When Na4SeSO8 in F222, #22 is calculated with PBEsol, the static ε$_r$ is 6.4.
We ran PBEsol on ordered Sn$_{0.5}$Si$_{0.5}$O$_2$ in C222$_1$, no. 20 and found that its static ε$_r$ is 5.5.
When ZnGeP2 (I-42d) is measured, the static permittivity is 11.48 (chalcopyrite). We ran PBE on chalcopyrite ZnGeP2 in I-42d (remark: doubtful) and found that its static ε$_r$ is 14.0.
When ordered Ba$_{0.25}$Sr$_{0.75}$FCl in I4mm, no. 107 is calculated with PBE, the static ε$_r$ is 10.5.
In experiments on CuAlSe2 (I-42d), the static permittivity is 8.28 (in the basal plane, polarised infrared reflectivity). When chalcopyrite CuAlSe$_2$ is calculated with PBE (remark: doubtful), the static ε$_r$ is 10.3.
When ordered AlSb$_{0.75}$P$_{0.25}$ in P$\bar{4}$3m, no. 215 is calculated with PBEsol (remark: doubtful), the static ε$_r$ is 13.1.
We ran PBE+D3(BJ) on YLuCl$_6$ in C2, no. 5 and found that its static ε$_r$ is 5.7.
When HfZrTi2O8 in P1 is calculated with PBE, the static ε$_r$ is 26.5.